crystal & space group & case & observed & theory & remark & result \\
\hline
Ag7Li & Fm-3m & - & - & GFN1-xTB (tight binding) & - & lowest Γ-point phonon frequency excluding acoustic modes (imaginary reported as negative) 59.74 cm⁻¹ \\
ZnMgO2 & Pmn21 & - & Mg0.5Zn0.5O (alloy): band gap = 4.5 eV (film, metastable solid solution) & HSE06@PBE & - & calculated band gap 3.5 eV \\
MgC2 & C2/c & - & - & PET-OMAD-S+D3(BJ) (machine-learned potential) & without LO-TO splitting & top zone-centre optical mode 1892 cm⁻¹ \\
Sr2TiSnO6 & I4/m & -3% biaxial strain in the (100) plane & - & WC & - & calculated band gap 3.3 eV \\
3R-MoS2 & - & - & - & rSCAN & - & calculated band gap 0.9 eV \\
Ca2TaTiO6 & Fm-3m & - & - & MACE-MPA-0 (machine-learned potential) & - & speed of sound (longitudinal, polycrystalline) 7.213 km s⁻¹; transverse sound velocity v_t of the polycrystalline aggregate 3.744 km s⁻¹; Θ_D (elastic) 538.4 K \\
TiCdAs2 & R3m & - & - & PET-OMAD-S (machine-learned potential) & - & G_VRH 12.24 GPa; VRH Young's modulus 32.82 GPa; elastic tensor component C11 82.13 GPa; elastic tensor component C12 61.78 GPa; elastic tensor component C13 -0.03 GPa; elastic tensor component C33 53.53 GPa \\
GeSiO4 & P21/c & +1.5% strain applied along the [001] axis & - & rigid-ion Morse (force field) & - & atomic volume 9 Å³/atom \\
K2Te3 & Pnma & - & volume = 37.70 Å³/atom (diffraction) & PET-OMat-S (machine-learned potential) & - & atomic volume 39 Å³/atom \\
ZrGeSi2O8 & P3 & - & - & DFT-r2SCAN & - & atomic volume 19 Å³/atom \\
Zn3CaO4 & I-42m & - & - & HSE06@PBE & - & calculated band gap 3.2 eV \\
CuPb2TeO6 & Fm-3m & - & - & MACE-MPA-0 (machine-learned potential) & doubtful: it relaxed to a cell whose proportions differ from the given one's by over 8% & lowest Γ-point phonon frequency excluding acoustic modes (imaginary reported as negative) -170.0 cm⁻¹ \\
Ge3As4 & P63/m & - & - & DFT-r2SCAN & - & atomic volume 27 Å³/atom \\
Zn2ScSe3F & P-6m2 & at p = 8 GPa & - & DFT-r2SCAN & - & volume change -7.109 % \\
CaPCl & I4mm & - & - & DFT-PBEsol & - & a 4.068 Å; lattice parameter c 9.994 Å; density 2.139 g/cm3; average nearest-neighbor distance 2.414 Å \\
NaCl-type RbH & - & - & volume = 27.35 Å³/atom (298 K, diffraction) & MACE-MPA-0 (machine-learned potential) & - & atomic volume 27 Å³/atom \\
BaFe2PbO6 & P4/mmm & - & - & HSE03 & - & largest atomic spin magnetic moment 3.684 μ_B \\
BiCa3PO8 & R3m & - & - & SevenNet-0 (machine-learned potential) & - & ΔE_f -2.2 eV atom⁻¹ \\
AlGaAsP & Cm & +3% strain applied along the [100] axis & - & DFT-r2SCAN & - & a 7.026 Å; cell parameter along the b axis 11.71 Å; lattice parameter c 6.836 Å; density 3.835 g/cm3; average nearest-neighbor distance 2.399 Å; shortest Ga–neighbor distance in the first coordination shell 2.392 Å \\
Sc2GaInN4 & R3m & -3% (0001) biaxial strain & - & DFT-PBE & - & a 3.333 Å; lattice parameter c 34.21 Å; density 5.002 g/cm3; average nearest-neighbor distance 2.038 Å; shortest Ga–neighbor distance in the first coordination shell 1.945 Å; longest center-to-vertex distance in the Ga coordination polyhedron 2.027 Å \\
WMo2N3 & P-3m1 & -1% uniaxial strain along [0001] & - & DFT-PBEsol & - & atomic volume 10 Å³/atom \\
MoZrSi4 & P2 & - & - & SevenNet-l3i5 (machine-learned potential) & - & incompressibility 156 GPa \\
VTaN2 & P-6 & - & - & DFT-PBE & - & atomic volume 10 Å³/atom \\
B2NP & P3m1 & -1% strain applied along the [1-100] axis & - & GFN1-xTB (tight binding) & - & lowest Γ-point phonon frequency excluding acoustic modes (imaginary reported as negative) 266.9 cm⁻¹ \\